How well do first-principles methods describe ThMn12-type TiBe12?

Bulk modulus: calculated: HSEsol 133 GPa; revPBE 122 GPa; PBEsol 129 GPa; r2SCAN0 133 GPa; HSE06 131 GPa; LDA 137 GPa; vdW-DF2 129 GPa; SCAN 127 GPa; optB88-vdW 127 GPa; PBE0 132 GPa; B3LYP 130 GPa; rVV10 131 GPa; r2SCAN 129 GPa; RPA, on the r2SCAN structure 127 GPa | expt.: 136 GPa (ceramic, ultrasonic velocity)
Density: calculated: PBE 2.323 g/cm³; r2SCAN 2.33 g/cm³; PBEsol 2.324 g/cm³; r2SCAN+rVV10 2.33 g/cm³ | expt.: 2.28 g/cm³ (ceramic); 2.26 g/cm³ (X-ray density)
Young's modulus: calculated: revPBE+D3 363 GPa; r2SCAN+D4 319 GPa; r2SCAN+D3 333 GPa; LDA 322 GPa; B3LYP 311 GPa; PBEsol 305 GPa; r2SCAN 315 GPa; HSEsol 329 GPa; PBE0 329 GPa; LAK 319 GPa; PBE 298 GPa; HSE06+D3 362 GPa; optB86b-vdW 299 GPa; PBE+D3 335 GPa | expt.: 282 GPa (D2b)
Longitudinal speed of sound: calculated: r2SCAN 11.7 km/s | expt.: 11.4 km/s; 11.6 km/s (ceramic, ultrasonic velocity)
Shear modulus: calculated: HSE06 148 GPa; BEEF-vdW 137 GPa; LDA 146 GPa; r2SCAN 144 GPa; PBE0 152 GPa; PBE 134 GPa; rev-vdW-DF2 135 GPa; vdW-DF-cx 133 GPa; AM05 140 GPa; PBEsol 138 GPa; r2SCAN+D4 146 GPa; r2SCAN+rVV10 145 GPa; HSEsol 151 GPa; revPBE 130 GPa | expt.: 127 GPa (ceramic, ultrasonic velocity); 128 GPa (D2b)
Lattice constant c: calculated: LDA 4.084 Å; r2SCAN+D3 4.114 Å; PBEsol 4.136 Å; LAK 4.167 Å; vdW-DF-cx 4.166 Å; PBE0 4.123 Å; PBE 4.166 Å; SCAN 4.161 Å; r2SCAN 4.153 Å; PBE+D3 4.07 Å; BLYP 4.166 Å; HSE06 4.127 Å; MS2 4.128 Å; r2SCANh 4.131 Å | expt.: 4.19 Å (powder diffraction)